Calculated properties

1. tetragonal germania, -4.5% uniaxial strain along [001]: PET-OMAD-S (machine-learned potential) volume 9 Å³ per atom; vs experiment: unstrained GeO2 (P42/mnm): volume = 9.21 Å³/atom (diffraction)
2. marcasite iron(II) disulfide (#58): DFT-PBE volume 14 Å³ per atom; vs experiment: volume = 13.61 Å³/atom (diffraction)
3. CuPt-ordered In₂SbAs, -1.2% biaxial strain in the (0001) plane: PET-OMat-S (machine-learned potential) volume 33 Å³ per atom
4. MgSr2TeO6 (P4/mmm), at 4 GPa: DFT (r2SCAN) volume 13 Å³ per atom
5. α-potassium tetrahydroborate (#216), +2% uniaxial strain along [110]: DFT-PBE volume 13 Å³ per atom; vs experiment: unstrained KBH4 (P42/nmc): volume = 12.01 Å³/atom (diffraction)
6. monoclinic Mo₄GaSe₄S₄ (#8), -2.25% uniaxial strain along [001]: PET-OMat-S (machine-learned potential) volume 19 Å³ per atom
7. ScBa2TaO6 (Pmm2): DFT-PBE volume 14 Å³ per atom
8. monoclinic NiVNb₂O₈ (#8): PBE+U volume 12 Å³ per atom
9. tetragonal CdZn₃S₂Te₂ (#115): DFT-PBE volume 26 Å³ per atom
10. Ni3N4 (Fd-3m): optB88-vdW+U volume 9 Å³ per atom
11. monoclinic hafnium orthosilicate (#4): MACE-MPA-0 (machine-learned potential) volume 20 Å³ per atom; vs experiment: HfSiO4 (I41/amd): volume = 10.73 Å³/atom (diffraction)
12. fluorite-type ruthenium(IV) oxide, at 6 GPa: PET-OMat-S (machine-learned potential) volume 9 Å³ per atom; vs experiment: RuO2 (P42/mnm) at ambient pressure: volume = 10.45 Å³/atom (diffraction)
13. Ba6In2NF (Fm-3m), -1.2% uniaxial strain along [001]: PET-MAD-S 1.6 (machine-learned potential) volume 34 Å³ per atom
14. trigonal WMoS₃Se (#156), -4.5% biaxial strain in the (0001) plane: PBE+D3(BJ) volume 17 Å³ per atom
15. monoclinic Hg₃S₂Te (#5), C2 order with 13% unlike pairs: MACE-MPA-0+D3(BJ) (machine-learned potential) volume 26 Å³ per atom
16. tetragonal Pb₂ZrSnO₆ (#99): MACE-MPA-0 (machine-learned potential) volume 15 Å³ per atom
17. orthorhombic FePtNi₂ (#47), +1.2% biaxial strain in the (001) plane: PET-OMat-S (machine-learned potential) volume 13 Å³ per atom
18. orthorhombic Cs₂PbPBr (#65): DFT-PBE volume 45 Å³ per atom
19. orthorhombic Hf₃Zr₃Al₂N₂ (#38), +2.4% biaxial strain in the (100) plane: PET-OMat-S (machine-learned potential) volume 18 Å³ per atom
20. Nb3MoS8 (Pmm2), +1% uniaxial strain along [001]: vdW-DF-C09 volume 19 Å³ per atom
21. TaMoN2 (P-3m1): DFT-PBE volume 10 Å³ per atom
22. trigonal SnSi₅Ge₆ (#156), -1.5% biaxial strain in the (0001) plane: DFT-PBEsol volume 22 Å³ per atom
23. tetragonal Ag₂PbSnTe₄ (#82), +0.8% biaxial strain in the (001) plane: DFT-PBE volume 39 Å³ per atom
24. orthorhombic SnGeO₄ (#65), +1% uniaxial strain along [001]: DFT (LDA) volume 11 Å³ per atom
25. monoclinic Zr₄Co₂In₅ (#10), +1.5% biaxial strain in the (001) plane: PET-OMAD-S (machine-learned potential) volume 20 Å³ per atom
26. monoclinic K₄Na₄SiGe₃As₈ (#5), -3.6% biaxial strain in the (001) plane: DFT-PBE volume 28 Å³ per atom
27. cubic tin(IV) sulfide (#227): PBE+D3(BJ) volume 23 Å³ per atom
28. Fe4AsPCl2 (P4mm): PBE+D3(BJ) volume 17 Å³ per atom
29. tetragonal BaSnO₂S (#123): DFT-PBEsol volume 18 Å³ per atom
30. monoclinic SnSiO₄ (#3), +3% uniaxial strain along [100]: MACE-MPA-0 (machine-learned potential) volume 15 Å³ per atom
31. monoclinic Fe₂Pt₃Ni₃ (#12): DFT-PBE volume 13 Å³ per atom
32. cubic Rb₄TiSe₄ (#215): DFT (LDA) volume 33 Å³ per atom